Relaxed structures from a DFT study of interstitial Ag in BN (P63/mmc)

They can include metastable forms and reference structures, such as a clean host or a free molecule. Learned potentials proposed many of the starting structures, and made any amorphous part.

A periodic cell (AgB48N48, charge -1), relaxed in r2SCAN+rVV10:
97
Lattice="3.7508 -6.4965 6.5286 -7.5016 0 6.5286 -5.001 -8.662 0" pbc="T T T"
B -2.492 -7.213 1.69
N -2.492 -5.768 1.693
B -3.738 -5.047 1.715
B -1.235 -5.047 1.706
N -3.736 -3.603 1.735
N -3.745 -7.932 1.828
N -4.99 -5.772 1.751
N -1.24 -3.6 1.822
B -3.735 -9.376 1.861
B -4.99 -7.205 1.895
B -2.492 -2.887 1.876
B 0.015 -2.883 1.851
N -6.245 -7.921 2.074
N -2.498 -1.442 2.052
N 0.018 -1.44 2.056
B -6.242 -9.375 2.164
N 0.015 -7.2 4.638
N 1.253 -5.051 4.648
B 0.002 -5.762 4.701
B -3.735 -12.284 4.83
N -2.486 -11.549 4.849
N -1.229 -9.375 4.837
B -1.22 -7.926 4.812
B -6.258 -3.588 4.813
B -5.012 -1.424 4.827
B -2.478 -10.103 4.913
B -8.743 -7.929 4.937
N -2.48 -7.21 4.93
B -7.491 -5.765 4.925
B -2.491 -5.765 4.931
N -6.244 -5.037 4.925
N -1.245 -5.041 4.87
N -4.999 -2.871 4.875
N -4.986 -11.55 4.962
B -7.5 -10.096 5.015
B -4.983 -10.105 5.025
N -8.751 -9.373 4.953
N -3.731 -9.38 5.003
B -3.731 -7.931 5.011
N -7.489 -7.21 5.003
N -4.985 -7.208 5.03
B -4.995 -5.762 4.994
N -3.743 -5.041 4.968
B -3.752 -3.596 4.955
B -1.242 -3.603 4.951
N -2.495 -2.877 4.992
N -6.24 -9.379 5.05
B -6.236 -7.93 5.054
Ag 2.524 -7.212 6.409
N -6.242 -12.264 8.136
B -7.497 -11.539 8.088
N -7.501 -10.098 8.072
N -4.99 -10.098 8.14
N -2.481 -10.105 8.133
B -8.748 -9.374 8.127
B -6.247 -9.361 8.128
N -8.754 -7.933 8.126
B -3.757 -5.047 8.134
N -3.747 -3.594 8.081
B -4.993 -11.535 8.167
B -2.489 -11.54 8.22
N -10.003 -10.094 8.208
B -3.735 -9.362 8.152
B -1.237 -9.376 8.197
N -6.26 -7.94 8.195
N -3.724 -7.94 8.202
N -1.226 -7.934 8.197
B -7.485 -7.218 8.154
B -2.497 -7.22 8.173
N -7.495 -5.763 8.184
N -2.49 -5.767 8.157
N -4.994 -5.748 8.196
B -6.23 -5.046 8.177
B -1.246 -5.047 8.195
N -6.251 -3.589 8.193
B -4.996 -2.878 8.158
N -3.74 -12.266 8.252
N 0.011 -5.768 8.332
B -3.748 -13.699 8.404
B 0.005 -7.213 8.374
B -4.994 -7.209 8.629
N -4.991 -7.207 10.292
N -8.732 -13.713 11.143
N -6.229 -9.378 11.138
B -6.182 -7.898 11.053
B -3.801 -7.897 11.068
B -4.991 -5.834 11.065
B -7.482 -14.423 11.203
B -4.989 -10.105 11.194
N -3.748 -9.377 11.157
N -2.493 -7.198 11.166
B -8.739 -12.279 11.286
B -6.237 -12.262 11.345
N -7.487 -11.542 11.319
N -4.986 -11.546 11.349
B -7.474 -10.091 11.281
N -6.234 -13.703 11.359

A periodic cell (AgB48N48, charge -1), relaxed in r2SCAN+rVV10 with forces of up to 0.32 eV/Å left:
97
Lattice="3.7508 -6.4965 6.5286 -7.5016 0 6.5286 -5.001 -8.662 0" pbc="T T T"
B -2.497 -2.899 1.196
B -1.25 -0.739 1.225
N -1.244 -3.633 1.332
N 0.006 -1.468 1.37
B -5.004 -7.237 1.492
N -5 -5.791 1.527
B -3.751 -5.064 1.468
B -1.252 -5.064 1.53
B -3.76 -9.407 1.581
N -3.756 -7.96 1.593
N -2.504 -5.789 1.562
B -2.505 -7.234 1.658
Ag -2.508 -1.477 3.169
N -0.012 -7.218 4.748
N -1.257 -9.389 4.811
B -1.26 -7.943 4.807
B -0.013 -5.775 4.841
N 1.241 -5.052 4.83
B -3.773 -12.27 4.945
N -2.512 -11.555 4.895
B -2.509 -10.11 4.913
N -2.51 -7.223 4.89
B -3.757 -7.947 5.018
B -7.503 -5.799 4.997
B -2.51 -5.779 4.983
N -6.255 -5.062 5.005
N -1.259 -5.058 4.984
B -6.246 -3.613 4.995
N -5.013 -11.553 5.137
N -3.751 -9.391 5.054
N -5.003 -7.225 5.107
B -5.005 -5.785 5.055
N -3.758 -5.062 5.09
B -7.51 -10.115 5.245
B -5.007 -10.1 5.245
B -8.772 -7.956 5.246
N -7.508 -7.235 5.164
B -1.27 -3.624 5.219
N -5.003 -2.894 5.173
B -5.012 -1.439 5.229
B -6.246 -7.958 5.266
B -3.743 -3.623 5.272
N -8.805 -9.369 5.493
N -6.218 -9.373 5.491
N -2.503 -2.943 5.5
N 1.252 -7.951 7.362
B 0.001 -7.235 7.739
N -0.004 -10.126 7.82
N -1.26 -7.962 7.846
N -2.499 -14.445 7.856
B -3.751 -13.727 7.944
B -1.256 -9.406 7.905
N -0.002 -5.785 7.88
B -7.498 -2.91 7.968
N -3.747 -12.293 8.129
B -2.499 -11.567 8.096
N -2.5 -10.123 8.089
B -2.497 -7.244 8.062
N -2.497 -5.801 8.149
B -1.243 -5.076 8.107
B -4.999 -11.575 8.242
B -3.752 -9.405 8.192
N -3.751 -7.96 8.184
N -7.509 -5.789 8.199
N -5.003 -5.795 8.25
B -6.256 -5.071 8.213
B -3.747 -5.076 8.247
N -6.257 -3.629 8.173
N -6.247 -12.301 8.273
B -7.502 -11.573 8.302
N -10.017 -10.127 8.275
N -7.506 -10.129 8.346
N -4.997 -10.132 8.296
B -8.759 -9.405 8.292
B -6.254 -9.407 8.305
N -8.76 -7.955 8.291
N -6.257 -7.959 8.305
B -7.508 -7.234 8.278
B -5.005 -7.24 8.253
N -3.756 -3.635 8.315
B -5.006 -2.907 8.266
B -7.505 -10.113 11.311
B -5 -10.12 11.339
N -6.252 -9.396 11.273
B -6.256 -7.945 11.296
N -4.999 -7.222 11.274
B -5.008 -5.779 11.323
N -8.756 -13.721 11.365
B -8.761 -12.278 11.374
B -6.255 -12.284 11.422
N -7.507 -11.558 11.356
N -5 -11.567 11.409
N -3.748 -9.393 11.384
B -3.75 -7.946 11.375
B -7.505 -14.445 11.469
N -6.258 -13.721 11.544
N -2.506 -7.225 11.512
